Computed values

Measurements on KO2 (I4/mmm) find a volume of 18.16 Å³/atom (diffraction).
Q: What does DFT (r2SCAN) give for KO2 (C2/c)?
A: The mean atomic volume is 19.2 Å³ per atom.

Task: estimate the DFT (r2SCAN) result for RaMn2ThO6 (Pmc2_1).
Answer: mean atomic volume 12.6 Å³ per atom

Q: What does DFT (r2SCAN) give for CrPuS3 (Pnma)?
A: The mean atomic volume is 18.7 Å³ per atom.

Task: estimate the r²SCAN+rVV10 result for BaSr(CO3)2 (R3m).
Answer: mean atomic volume 13.6 Å³ per atom

Q: What does DFT-PBE give for KPt2Te3 (R-3m)?
A: The mean atomic volume is 31.6 Å³ per atom.

Task: estimate the DFT (r2SCAN) result for CsAgBr3 (I4/mcm).
Answer: mean atomic volume 32.4 Å³ per atom

Task: estimate the DFT (r2SCAN) result for Gd2Rh3Ir (R-3m).
Answer: mean atomic volume 17.8 Å³ per atom

As measured, Li2BaMg2Ge2 (R-3m) has a volume of 22.88 Å³/atom (298 K, diffraction).
Task: estimate the DFT (r2SCAN) result for Li2BaMg2Ge2 (R-3m).
Answer: mean atomic volume 22.8 Å³ per atom